We ran r2SCAN on the neutral point defect Ge_Si (4-fold site) in HfGe2Si3N8 in C2/m (56-atom cell) and found that its mean outward relaxation of the nearest neighbours around the defect is 0.088 Å and its greatest distance moved by any host atom is 0.094 Å. When MgGa2SnN4 in Pmm2 is calculated with TASK, the energy at which optical absorption first reaches 10 per micrometre is 3.508 eV, the R(589 nm) is 16.94 %, the refractive index at 589 nm is 2.395, the extinction coefficient κ (λ = 589 nm) is 0.088, the refractive index at 193 nm is 2.494 and the extinction coefficient κ (λ = 193 nm) is 0.883. We ran PBEsol on the (001) Sr2Ag surface in C2/m (15.0 Å film) and found that its mean distance to the closest neighbouring atom is 3.093 Å, its slab thickness between the outermost nuclei is 13.70 Å and its shortest interatomic distance is 2.834 Å. When SrAgIn2Sn in I4mm is calculated with PBEsol, the density of states within about 0.4 eV of the Fermi energy is 0.258 states/eV per atom. We ran HSE06 on the neutral point defect Co_Pt in Sc2Co3Pt in P6_3/mmc (36-atom cell) and found that its density of states within about 0.4 eV of the Fermi energy is 0.386 states/eV per atom, its DOS spin polarization near EF is -11.51 %, its total spin magnetic moment of the cell is 23.46 μB and its largest local spin magnetic moment μ_spin is 1.867 μB. We ran revTPSS on the (110) AgBO2 surface in I-42d (4.9 Å film) and found that its ionization potential is 5.26 eV. We ran HSEsol on MgZn2SSe2 in P3m1 and found that its calculated VBM–CBM gap is 2.43 eV. When the (111) PuGe3 surface in Pm-3m (7.2 Å film) is calculated with SevenNet-0 (machine-learned potential) (remark: not the ground state), the γ_surf is 0.66 J/m^2. We ran PBEsol+DMFT on Cu2CdO4 in Fd-3m (remark: doubtful: the run may have ended in a false, metastable or unconverged electronic or spin state) and found that its largest long-lived d-shell local moment in the paramagnetic state is 0.685 μB, its largest instantaneous d-shell magnetic moment is 1.088 μB and its effective mass enhancement is 2.289. When the neutral point defect Cu_Pd (site 2 of 5) in Pd12CuSn3 in P4/mmm (32-atom cell) is calculated with PBEsol, the density of states within about 0.4 eV of the Fermi energy is 0.651 states/eV per atom. We ran LDA on the point defect Bi_Cd (site 1 of 2) in ordered Cd0.5Zn0.5S in Cm (1 in 8) (remark: doubtful: it includes the strain energy of another functional's geometry) and found that its energy of substitution is 2.39 eV. When CaPb2Te3 in Immm is calculated with SevenNet-0 (machine-learned potential), the Voigt–Reuss–Hill shear modulus is 19.88 GPa, the isotropic Young's modulus in the Voigt–Reuss–Hill (VRH) scheme is 50.41 GPa, the Voigt-Reuss-Hill Poisson ratio ν_VRH is 0.268, the longitudinal sound velocity vl (polycrystalline) is 3.067 km/s, the vt (polycrystal) is 1.727 km/s and the Debye characteristic temperature from elastic data is 175.3 K. We ran PBEsol on Cs2AgBiI5Br in I4mm (remark: doubtful: the cell and its end members may not have kept one structure) and found that its enthalpy of mixing ΔH_mix from the Fm-3m end members Cs2AgBiBr6 and Cs2AgBiI6 is 3.869 meV/atom. When the neutral point defect N_i in ordered Hf0.5Ti2.5NbN4 in I4/mmm (32-atom cell) is calculated with PBEsol, the density of states within about 0.4 eV of the Fermi energy is 0.394 states/eV per atom. We ran vdW-DF2 on a neutral Zn vacancy (next to 4 Te) in Cd4Zn4S5Te3 in P3m1 (48-atom cell) (remark: doubtful: the moment doesn't fit the electron count, so bands are partly filled on this k-mesh) and found that its total spin magnetic moment of the cell is 0.503 μB and its largest local spin magnetic moment μ_spin is 0.042 μB. When the point defect Ge_Ta (next to 3 N and 3 O) in γ-TaNO (1 in 12) is calculated with r²SCAN+rVV10, the total spin magnetic moment of the cell is 1 μB and the largest local spin magnetic moment μ_spin is 0.569 μB. We ran r²SCAN+SOC on Sc2Pd4ZnIn in R-3m and found that its density of states within about 0.4 eV of the Fermi energy is 0.508 states/eV per atom. Experimentally, bulk RbIO3 (R3m) has a band gap of 4.0 eV (powder). When the (110) surface of RbIO3 in Pmn21 (10.9 Å film) is calculated with HSE06, the calculated VBM–CBM gap is 4.65 eV. We ran PBEsol+DMFT on Fe3Pt2Ni in P4/mmm and found that its largest long-lived d-shell local moment in the paramagnetic state is 2.605 μB and its largest instantaneous d-shell magnetic moment is 2.827 μB. We ran r²SCAN+SOC on the neutral point defect Vac_Ba in BaPdAgSb2 in P4/nmm (30-atom cell) and found that its density of states within about 0.4 eV of the Fermi energy is 0.409 states/eV per atom. We ran PBEsol on Hf5MoN6 in P-62m and found that its mean atomic volume is 11.1 Å³/atom. When the (110) Rh5NiAl4 surface in P4/mmm (4.2 Å film) is calculated with PBEsol, the γ_surf is 2.22 J/m^2. When HfLi2Au2Hg in Cm is calculated with BEEF-vdW, the heat of formation is -0.28 eV/atom. We ran HSE12 on SrLa2O4 in Fd-3m and found that its calculated widest DOS gap near the Fermi level EF is 5.585 eV and its calculated E_LUMO − E_HOMO is 5.585 eV. We ran r2SCAN on Fe substituting for Se (site 1 of 2) in β-SeO2 in Pmc21 (25% Fe) and found that its calculated widest DOS gap near the Fermi level EF is 0.664 eV and its calculated E_LUMO − E_HOMO is 0.664 eV. When KRh2As2 in I4/mmm is calculated with r2SCAN, the mean atomic volume is 21.5 Å³/atom. When the neutral point defect Vac_Al (site 3 of 4) in Ti2NbAl9 in Immm (36-atom cell) is calculated with HSEsol, the density of states within about 0.4 eV of the Fermi energy is 0.332 states/eV per atom. When the (11-20) ScCuSe2 surface in P3m1 (7.8 Å film) is calculated with PBEsol, the ionization potential is 5.06 eV. We ran MACE-MPA-0 (machine-learned potential) on BaSr2IrO6 in C2/m and found that its maximum phonon frequency at Γ (simulation cell) is 655.7 1/cm. We ran PBEsol on the (010) Na2TiNi2S4 surface in C2/m (3.5 Å film) and found that its γ_surf is 0.47 J/m^2. When a neutral As vacancy (next to 4 Al) in InAl5N4As2 in R3 (48-atom cell, from the pure elements) is calculated with PBEsol, the defect formation energy is 2.50 eV. We ran HSE06 on Ti3Cu4Ge2 in P-62m and found that its density of states within about 0.2 eV of the Fermi energy is 0.343 states/eV per atom.